Simulation summary

Crystal & Space group & Case & Theory & Remark & Result & experimental value \\
\hline
Al2S3 (aluminum sulfide) & No. 164 & - & HSE06@PBE & - & theoretical energy gap 1.9 eV & Al2S3 (wurtzite): band gap 4.1 eV (298 K) \\
B2NP & No. 156 & uniaxial [0001] strain of +1% & PW91 & - & theoretical energy gap 0.3 eV & - \\
Si5C2Ge3 & No. 119 & ε_biax = +3% in the (001) plane & PBEsol & - & average volume per atom 17 Å³/atom & - \\
SbGa2P2As & No. 44 & ε_biax = -1% in the (100) plane & PBE & - & maximum distance from P to its first-shell neighbors 2.379 Å; out-of-plane strain normal to (100) 0.456 % & - \\
GeSi3O8 & No. 5 & - & PBE & - & theoretical lowest direct bandgap 4.980 eV & - \\
GaAl3Sb2As2 & Pm & +1% uniaxial strain along [010] & PET-OMat-S (machine-learned potential) & - & elastic strain energy 0.637 meV/atom; uniaxial tensile stress (negative in compression) 0.777 GPa & - \\
Pb7Bi4Se13 & No. 12 & uniaxial [100] strain of -0.5% & LDA & - & theoretical energy gap 0.3 eV & unstrained Pb7Bi4Se13 (C2/m): band gap 0.23 eV (diffuse reflectance) \\
CaMn2Si4O12 & No. 5 & - & optB88-vdW & - & net spin moment 0.4 μ_B/atom & - \\
Sc5In2N7 & C2/m & - & LDA & doubtful: it includes the strain energy of another functional's geometry & formation energy from the elements -1.6 eV per atom & - \\
GeBiSb3Te7 & No. 156 & ε_biax = -1.5% in the (0001) plane & LDA & - & theoretical energy gap 0.4 eV & - \\
AlBNP & No. 156 & - & PBE & - & average volume per atom 12 Å³/atom & - \\
CdZnTe2 & No. 156 & - & r²SCAN & - & shear modulus (VRH average) 18.29 GPa; E_VRH 48.18 GPa; C11 67.70 GPa; C12 32.86 GPa; C13 26.87 GPa & - \\
Cs2MnS2 & No. 72 & uniaxial [001] strain of +2% & PBE & - & lattice parameter a 7.380 Å; unit-cell parameter b 13.96 Å; c-axis lattice parameter 6.656 Å; density 3.729 g/cm^3; avg. NN distance rNN 2.908 Å; minimum first-shell distance around S 2.462 Å & Cs2MnS2 (Ibam): a = 7.589, b = 13.781, c = 6.414 Å (diffraction, on the paper's own axes) \\
B2 NiTi & Pm-3m & - & LAK & - & D(E) averaged from about 0.2 eV below to about 0.2 eV above EF 1.252 states/eV per atom; mean magnitude of the group velocity on the Fermi surface 3.585 10⁵ m/s & - \\
Ga2S2Te & No. 109 & ε_biax = -2.4% in the (001) plane & PBEsol & - & directionally averaged hole effective mass (harmonic mean) 0.444 m_0; elastic strain energy 6.580 meV/atom; direction-averaged in-plane stress σip (positive for tension) -1.668 GPa & - \\
Ce2YScO6 & P3m1 & at 8 GPa & PBEsol & - & net spin moment 0.2 μ_B/atom & - \\